{"formula": "intermetallic Ca5Au2", "sg": "C2/c, No. 15", "xc": "DFT-PBEsol", "volume per atom [Å3/atom]": 30.6, "measured": "volume = 31.50 Å³/atom (diffraction)"}